Calculated properties

Formula  Symmetry  Functional  Result  experiment
cubic CaZrO3  -  r²SCAN  a 4.110 Å  a = 4.02 Å (diffraction)
perovskite YFeO3  -  HSEsol  electronic dielectric constant 5.03  -
alpha-SnSe  Pnma  BEEF-vdW  heat of formation -0.5 eV atom⁻¹  formation enthalpy -86.4 kJ/mol
EuB6  Pm-3m  r²SCAN0  isotropic modulus of rigidity 124 GPa; polycrystalline elastic modulus E 294 GPa; aggregate Poisson's ratio 0.190; C11 456 GPa; C12 9.4 GPa; C13 9.4 GPa  C11 415 GPa (single crystal, 200 K, ultrasonic), C12 42 GPa (single crystal, 200 K, ultrasonic)
inyoite (CaB3O3(OH)5·4H2O)  -  PBEsol  bulk modulus 36 GPa  -
Ca3Ga3TaSi2O14  P321  LAK  C33 225 GPa; C44 24.8 GPa; C66 39.7 GPa  C33 225.1 GPa (impedance and pulse-echo), C44 41.5 GPa (impedance and pulse-echo), C66 38.3 GPa (4.2 K, ultrasonic pulse-echo)
phenacite-type Ge3N4  -  PBE+D3  a 8.083 Å; c-axis length 3.098 Å  a = 8.038, c = 3.074 Å (β)
rocksalt YSb  Fm-3m  PBE0  C33 154 GPa; C44 29.7 GPa; C66 29.7 GPa  -
KInSe2  C2/c  vdW-DF-cx  a 11.456 Å; cell length b 11.445 Å; c-axis length 15.748 Å; unit-cell angle β 100.44 degrees  -
antifluorite Li2S  -  r²SCAN+rVV10  a 5.673 Å  a = 5.71 Å (fluorite, X-ray diffraction)
celestine (SrSO4)  Pnma  vdW-DF2  a 8.496 Å; cell length b 5.495 Å; c-axis length 7.017 Å  a = 8.354, b = 5.346, c = 6.867 Å (single crystal, single-crystal X-ray diffraction, on the paper's own axes)
Ti5Ge3  P63/mcm  r²SCAN  heat of formation -0.7 eV atom⁻¹  formation enthalpy -558 kJ/mol (give or take 0.052, by the third law with an estimated entropy, at 298 K, by Knudsen effusion mass spectrometry)